First-principles data

Task: estimate the DFT (r2SCAN) result for the Zr-Al compound Zr2Al (space group Cmmm).
Answer: mass per unit volume 5.64 g/cc, energy relative to the most stable decomposition products 41 meV/atom, cohesive energy 5.35 eV atom⁻¹ and total DOS at the Fermi energy 0.94 per eV per atom
As measured, Zr2Al (phase not stated) has a density of 5.654 g/cm³ (X-ray density).

Task: estimate the DFT-PBE result for rubidium aluminate (space group P41212).
Answer: magnetic moment 0.00 μB/atom

Task: estimate the DFT (r2SCAN) result for the Lu-Sc-Bi compound Lu2ScBi3 (space group P63/mcm).
Answer: calculated band gap E_g 0.00 eV

Task: estimate the DFT-PBE result for barium cobalt beryllium arsenide (BaCoBeAs2) (space group I-4m2).
Answer: cell volume per atom 19.7 Å³/atom

Task: estimate the DFT (r2SCAN) result for europium zinc antimonide (EuZn2Sb2) (space group P-3m1).
Answer: maximum on-site magnetic moment 6.89 Bohr magnetons, spontaneous magnetization 0.62 T, modulus of the electron spin polarization P(E_F) 81 % and energetic preference for ferromagnetism over the lowest-lying alternative ordering 1 meV per magnetic atom
In experiments on it, the saturation moment per atom is 1.44 μB (trigonal CaAl2Si2-type, single crystal, in a saturating field, 2 K, SQUID magnetometry).

Task: estimate the DFT (r2SCAN) result for inverse perovskite Ca3TlN.
Answer: mass per unit volume 4.75 g/cc, energy relative to the most stable decomposition products 25 meV/atom, cohesive energy 3.40 eV atom⁻¹ and total DOS at the Fermi energy 0.57 per eV per atom

Task: estimate the hybrid DFT (HSE06) result for sodium lithium arsenide (Na2LiAs) (space group F-43m).
Answer: calculated minimum direct energy gap 1.49 eV

Task: estimate the DFT (r2SCAN) result for KIn2 (space group Imma).
Answer: bulk modulus B 25 GPa